Computed values

[HSE06] D022 Al₃Nb, -0.5% uniaxial strain parallel to [100]: theoretical band gap = 0.0 eV; vs experiment: unstrained Al3Nb (tI8 (Al3Ti type), I4/mmm): band gap 0 eV (a metal, no gap)
[SCAN] NaGaS2 (P-3m1): theoretical band gap = 2.0 eV
[r2SCAN+D3(BJ)] Ti₂N₂O (C2/m, #12), in the Hf₂N₂O lattice: theoretical band gap = 1.6 eV
[optB88-vdW] scheelite-type VLuO₄ (I4₁/a, #88), biaxially strained by -1% in the (110) plane: theoretical band gap = 2.5 eV; vs experiment: unstrained VLuO4 (I41/amd): band gap 3.8 eV (single crystal)
[r2SCAN+D3(BJ)-ATM] ZrAgGa (I4mm): theoretical band gap = 0.0 eV
[HSE06] BiRuSe (P2₁/c, #14): theoretical band gap = 0.9 eV
[HSE06] SrCaO2 (Pnma): theoretical band gap = 4.6 eV
[HSE06] Ca₄O₃S (I-42m, #121), at 12 GPa: theoretical band gap = 5.0 eV
[HSE06] Al₂GaInP₄ (I-4, #82): theoretical band gap = 2.3 eV
[HSE06] AlSr₂O₃H (I4mm, #107), at 6 GPa: theoretical band gap = 5.3 eV
[HSE06] SnCdCu₂SSe₃ (Cm, #8), under uniaxial strain of +3% in the [010] direction, other dimensions fixed: theoretical band gap = 0.7 eV
[PBEsol] monoclinic BaCO₃: theoretical band gap = 4.4 eV
[LDA (VWN)] BiY₃O (Pm-3m, #221): theoretical band gap = 0.0 eV
[r2SCAN] Cd₂MgTe₃ (Cmc2₁, #36), under uniaxial strain of -2.25% in the [001] direction, other dimensions fixed: theoretical band gap = 1.9 eV
[HSE06] marcasite FeTe2 (Pnnm), at 4.5 GPa: theoretical band gap = 1.1 eV; vs experiment: FeTe2 (Pnnm) at ambient pressure: band gap 0.92 eV (thermal gap)
[HISS] Hg₃ZnS₄ (Amm2, #38), in the ZnHg₃Se₄ lattice: theoretical band gap = 1.2 eV
[r2SCAN] Al6As5Sb (C222), at 3 GPa: theoretical band gap = 1.5 eV
[HSE06+D3(BJ)] 1T-TaSe2 (P-3m1), +1.6% uniaxial strain along [11-20], other dimensions held: theoretical band gap = 0.0 eV; vs experiment: unstrained TaSe2 (phase not stated): band gap 0 eV (a metal, no gap)
[PBEsol] Sn₃NiSr (Fmm2, #42): theoretical band gap = 0.0 eV; vs experiment: Sn3NiSr (I4mm): band gap 0 eV (a metal, no gap)
[PBEsol] L12 Pd₃Au: theoretical band gap = 0.0 eV
[LAK] ZrTi7C2N2 (Imm2): theoretical band gap = 0.0 eV
[r2SCAN+SOC] AlPtRuTi (F-43m, #216): theoretical band gap = 0.0 eV
[HSE06] NbHf₃C₂N₂ (P-6m2, #187), in the Hf₃ZrC₂N₂ lattice: theoretical band gap = 0.0 eV
[r2SCAN+D3(BJ)] beta-InSe: theoretical band gap = 0.9 eV; vs experiment: band gap 1.34 eV (12 K, photoluminescence)
[HISS] CdSiGeO₅ (C2/c, #15): theoretical band gap = 5.1 eV
[r2SCAN+SOC] Ga₃ScSe₂Te₄ (R3m, #160), in the ScSb₃Se₂Te₄ lattice: theoretical band gap = 0.0 eV
[HSE06] CoBa₃N₂O (P4/mmm, #123) (remark: doubtful): theoretical band gap = 1.2 eV
[r2SCAN+D4] BiSrBaF (P4/nmm, #129): theoretical band gap = 1.1 eV
[GAM] RuMo₂Ti (I4/mmm, #139): theoretical band gap = 0.0 eV
[PBEsol] InGa4As4P (Imm2): theoretical band gap = 0.3 eV
[rSCAN] NbSi₂ (Cmcm, #63), biaxially strained by +1.2% in the (001) plane: theoretical band gap = 0.0 eV; vs experiment: unstrained NbSi2 (P6222): band gap 0 eV (a metal, no gap)
[HSE06] SrPbS2 (P4/mmm): theoretical band gap = 1.3 eV